First-principles data

Zn2Si2AsP3 in C2 | r2SCAN + SOC | SOC-corrected r2SCAN band gap 1.47 eV
monoclinic Cs$_{2}$Cd$_{2}$O$_{3}$ in P2$_{1}$/c, monoclinic | r2SCAN + SOC | SOC-corrected r2SCAN band gap 1.20 eV
rhombohedral Ba$_{3}$Lu$_{4}$O$_{9}$ in R3, rhombohedral | r2SCAN + SOC | SOC-corrected r2SCAN band gap 3.77 eV [experimental value: band gap 5.64 eV (powder, diffuse reflectance)]
monoclinic Sr$_{2}$CaIn$_{2}$As$_{4}$ in C2/m, monoclinic | r2SCAN + SOC | SOC-corrected r2SCAN band gap 0.47 eV